## NaPb (R-3m)
RPBE results
remark: doubtful
relative energy vs. the P4/mmm polymorph: 46.14 meV atom⁻¹

## MoS2, sheet, +1.5% biaxial strain in its plane
REBO (force field) results
E_strain: 7.930 meV atom⁻¹
mean in-plane stress (σxx + σyy)/2 (negative in compression): 2.842 N/m

## W5Ta (No. 10)
DFT (LDA) results
atomic volume: 16 A^3/atom

## ordered Mg0.25Zn0.75Se (No. 221)
DFT (PBE) results
E_form: -0.7 eV per atom

## CdSnSTe (No. 160)
DFT (PBE) results
atomic volume: 27 A^3/atom

## TaPb2FeSe6 (No. 225)
DFT (PBE) results
net magnetic moment μ: 0.4 μB/atom

## Ga6As2PSb3 (No. 157), constrained to the Al6As2PSb3 lattice
DFT (PBE) results
remark: without LO-TO splitting
ω_max(Γ): 325 cm-1

## LiAlI4 (lithium tetraiodoaluminate), 2D slab
DFT (PBEsol) results
CBM depth below vacuum: 4.3 eV

## ordered CdS0.5Se0.5 (No. 156), biaxial ε∥ = -1%, (0001) plane
PBE+D4 results
average electron effective mass: 0.08 m_0

## ordered Si1.5Ge0.5C (No. 44), biaxial ε∥ = -1%, (001) plane
DFT (r2SCAN) results
remark: doubtful
E_strain: 2.376 meV atom⁻¹

## ZnSiO3 (zinc metasilicate) (No. 155)
SevenNet-l3i5 (machine-learned potential) results
bulk modulus K: 202 GPa
measured: ZnSiO3 (ilmenite): bulk modulus 216 GPa (K' assumed 4, static compression XRD)

## Tl3Br2I (P-6m2)
DFT (r2SCAN) results
computed smallest valence-to-conduction band gap at the same k-point: 2.061 eV

## Ba3C (No. 193)
DFT (PBEsol) results
atomic volume: 44 A^3/atom

## antifluorite Li2Te (Fm-3m), +2.25% uniaxial strain along [001]
GW (G0W0 from LDA) results
computed smallest valence-to-conduction band gap at the same k-point: 4.397 eV

## hexagonal diamond silicon (No. 194)
DFT (PBEsol) results
elastic stiffness coefficient c33: 211.5 GPa
elastic stiffness coefficient c44: 47.25 GPa
Poisson's ratio (Hill): 0.234
estimated Vickers hardness (empirical correlation): 9.163 GPa
longitudinal wave velocity of the polycrystalline aggregate: 8.669 km s⁻¹
vt (polycrystal): 5.108 km s⁻¹
measured: Si (Fd-3m): longitudinal speed of sound 9.04 km/s, transverse speed of sound 5.84 km/s; Si (amorphous): Poisson's ratio 0.22 (298 K); Si (cubic, Fd-3m): Knoop hardness 1150 kgf/mm² (298 K)

## B4P2AsSb (Cm)
GFN1-xTB (tight binding) results
polycrystalline shear modulus in the Voigt-Reuss-Hill approximation: 116.4 GPa
E_VRH: 277.2 GPa
Poisson's ratio (Hill): 0.190
estimated Vickers hardness (empirical correlation): 17.58 GPa
longitudinal wave velocity of the polycrystalline aggregate: 8.044 km s⁻¹
vt (polycrystal): 4.974 km s⁻¹

## SnTiBa2O6 (No. 38), under uniaxial strain of -2% in the [001] direction
DFT (PBE) results
atomic volume: 14 A^3/atom

## GeS2 (germanium disulfide), 2D slab, +3% in-plane uniaxial strain perpendicular to the shortest lattice vector, other dimensions fixed
DFT (PBEsol) results
computed smallest valence-to-conduction band gap at the same k-point: 1.472 eV

## ordered In0.625Ga0.375 (No. 47), shear strain of +6.75% between the [001] and [010] directions
DFT (PBEsol) results
remark: doubtful
average DOS within approximately ±0.2 eV of the Fermi level: 0.402 states/eV per atom
E_strain: 1.010 meV atom⁻¹

## ferroelectric orthorhombic zirconia
HSE03 results
computed smallest valence-to-conduction band gap at the same k-point: 5.408 eV
measured: ZrO2 (monoclinic, P21/c): smallest direct gap 5.3 eV (electron energy loss spectroscopy)

## cubic SRO (No. 221), P = 5 GPa
HSEsol results
computed energy band gap: 0.0 eV
measured: SrRuO3 (Pnma) at ambient pressure: band gap 0 eV (a metal, no gap)

## Pb2ZrTiO6 (PZT 50/50) (No. 38)
PBE0 results
computed smallest valence-to-conduction band gap at the same k-point: 4.009 eV

## NiTi2HfSi4 (No. 6)
DFT (r2SCAN) results
shortest center-to-vertex distance in the Ti coordination polyhedron: 2.591 Å
maximum first-shell Ti–neighbour separation r_max: 2.758 Å

## MoReS2Se2 (P-6m2)
PBE+D3(BJ) results
cell length a: 3.260 Å
unit-cell parameter c: 12.16 Å
ρ: 7.479 g/cm³
average nearest-neighbor distance: 2.458 Å